{"compound": "NASICON-type lithium zirconium phosphate", "space_group": "R-3c", "method": "r²SCAN", "net magnetic moment [μB/atom]": 0.00}
{"compound": "MnFeSe2", "space_group": "Pccm", "method": "r2SCAN+rVV10", "largest atomic moment [μB]": 4.05, "magnetisation [T]": 0.00, "lead of parallel spins over the best other order [meV per magnetic atom]": -319}
{"compound": "Tl2Ta4O11", "space_group": "R32", "system": "no spin", "method": "GGA-PBE", "formation energy [eV/atom]": -2.46}
{"compound": "KRhHg3", "space_group": "Pm-3m", "method": "GGA-PBE", "net magnetic moment [μB/atom]": 0.00}
{"compound": "CaW2O7", "space_group": "Cmc21", "method": "HSE", "calculated least direct gap [eV]": 3.61}
{"compound": "RaSr2Bi2", "space_group": "P-3m1", "method": "HSE", "calculated least direct gap [eV]": 1.29}
{"compound": "Mn2CoH4Cl", "space_group": "I4mm", "method": "r2SCAN+rVV10", "formation energy [eV/atom]": -0.21}
{"compound": "cubic cesium lithium molybdate", "method": "r2SCANh", "calculated band gap [eV]": 5.84, "observed": "optical gap = 4.2 eV (single crystal, optical absorption edge)"}
{"compound": "K3Au3SbAs", "space_group": "R3m", "method": "r2SCAN+rVV10", "formation energy [eV/atom]": -0.52}
{"compound": "manganese(VI) oxide (MnO3)", "space_group": "P4/mmm", "method": "r2SCAN+U", "formation energy [eV/atom]": -0.65}
{"compound": "NaCoIO6", "space_group": "P312", "method": "r2SCAN+U", "remark": "the magnetic order is undecided", "largest atomic moment [μB]": 0.91, "magnetisation [T]": 0.11, "lead of parallel spins over the best other order [meV per magnetic atom]": 0.0}
{"compound": "InIr3S6", "space_group": "Pc", "method": "r²SCAN", "formation energy [eV/atom]": -0.51}
{"compound": "Nb4NiP", "space_group": "P4/mcc", "method": "r²SCAN", "volume [Å³/atom]": 15.6}
{"compound": "Zr15O2", "space_group": "P-3", "method": "r²SCAN", "net magnetic moment [μB/atom]": 0.00}
{"compound": "UNbO4Cl2", "space_group": "P-1", "method": "r2SCAN+rVV10", "net magnetic moment [μB/atom]": 0.00}
{"compound": "Lu2CuPS2", "space_group": "C2", "method": "r²SCAN", "bulk modulus [GPa]": 76}
{"compound": "Hf7Ge3O20", "space_group": "I41/a", "method": "HSE", "density [g/cm³]": 9.19, "energy above competing phases [meV/atom]": 20}
{"compound": "Rb2Ni3S4", "space_group": "Fmmm", "method": "GW (G₀W₀@r2SCAN)", "calculated band gap [eV]": 1.64}
{"compound": "HSi2O3Br", "space_group": "R3", "method": "rev-vdW-DF2", "calculated excess of a free layer's least direct gap over its band gap [eV]": 0.00, "depth of a free layer's highest filled level below the vacuum's [eV]": 7.27, "step in the vacuum level across a free layer [eV]": 0.72, "calculated excess of a free layer's band gap over the crystal's [eV]": 0.08, "net moment of a free layer [μB per nm²]": 0}
{"compound": "ScTiC2", "space_group": "P63/mmc", "system": "no spin", "method": "r²SCAN", "volume [Å³/atom]": 11.4}
{"compound": "PbPt2I6", "space_group": "I4/mcm", "method": "r2SCAN+rVV10", "density [g/cm³]": 6.80, "cohesive energy [eV/atom]": 2.95}
{"compound": "Fe3CoP2", "space_group": "Amm2", "method": "r²SCAN", "largest atomic moment [μB]": 2.41, "magnetisation [T]": 0.98, "size of the spin polarisation at Fermi level [%]": 16, "lead of parallel spins over the best other order [meV per magnetic atom]": 57}
{"compound": "Ca5Mn4O10", "space_group": "C2/m", "method": "r2SCAN+U", "largest atomic moment [μB]": 4.15, "magnetisation [T]": 0.00, "lead of parallel spins over the best other order [meV per magnetic atom]": -14.2}
{"compound": "CsSnBSe3", "space_group": "Pm", "method": "r2SCAN+rVV10", "volume [Å³/atom]": 34.4}